Calculations on the (11-20) As3 Ga5 P2 surface (space group R3m) (7.9 Å slab) with PBE+D3(BJ) yield a computed band-gap energy of 1.0 eV. As measured, bulk GaAs0.6P0.4 (alloy, F-43m) has a band gap of 1.91 eV (300 K).

With DFT (PBEsol), we obtain for Li2 O6 W1 Zr1 (space group R3) a lattice parameter along the a axis of 5.171 Å and a length of lattice vector c of 13.88 Å.

With DFT-LDA, we obtain for a neutral Hf antisite on the Ti site (Hf_Ti) in Hf3 N4 Ti1 (space group Pm-3m) (32-site supercell) a density of states N(E) averaged over approximately EF ± 0.4 eV of 0.326 states/eV per atom.

Calculations on a two-dimensional crystal of CdI2-type HfS2 (4 monolayers) with PBE+D3(BJ) yield an E_vac − E_VBM of 6.3 eV.

Calculations on Cs1 F6 Ge1 Rb1 (space group F-43m) with HSE06@PBE yield a computed minimum vertical band gap of 8.248 eV.

Calculations on the (010) surface of HfNb2CN2 (space group Imm2) (8.8 Å film) with PET-OMat-S (machine-learned potential) yield a surface energy of 1.2 J/m².

With PBE+rVV10L, we obtain for the (001) Mg1 O5 Zr2 surface (space group Cmcm) (10.4 Å slab) a CBM depth below vacuum of 1.7 eV.

With PET-OMat-S (machine-learned potential), we obtain for the (001) Si4 Ti1 Zr1 surface (space group C2/m) (14.4 Å slab) a surface energy of 1.5 J/m².

With r2SCAN meta-GGA, we obtain for the (010) Nb2 Sn1 V1 surface (space group Ama2) (11.0 Å slab) a density of states N(E) averaged over approximately EF ± 0.2 eV of 0.971 states/eV per atom.

With DFT (PBEsol), we obtain for In substituting for Sn in SnSi3C2Ge2 (space group P3m1) (1 in 4) a ΔE_sub of -0.3 eV.

Calculations on the (010) surface of NiAgAl2 (space group C2/m) (4.3 Å film) with PET-OMat-S (machine-learned potential) yield a surface energy of 1.3 J/m².

With MACE-MPA-0+D3(BJ) (machine-learned potential), we obtain for In2GaP2As (space group Imm2) a cell volume per atom of 25 Å^3/atom.

With PET-OMAD-S (machine-learned potential), we obtain for the (010) C1 Ge1 Si2 surface (space group Cm) (6.9 Å slab) a surface energy of 1.3 J/m².

Calculations on a two-dimensional crystal of S2 V1 (space group P-3m1) (3 monolayers) with DFT (PBE) yield a workfunction of 5.5 eV.

Calculations on a sheet of beta-GaS (space group P63/mmc) (4 layers) with r2SCAN+D3(BJ) yield a cleavage energy of 0.3 J/m².

With DFT (PBE), we obtain for the (001) surface of pyrite-type PtBi2 (space group Pa-3) (10.1 Å film) a density of states N(E) averaged over approximately EF ± 0.2 eV of 0.418 states/eV per atom.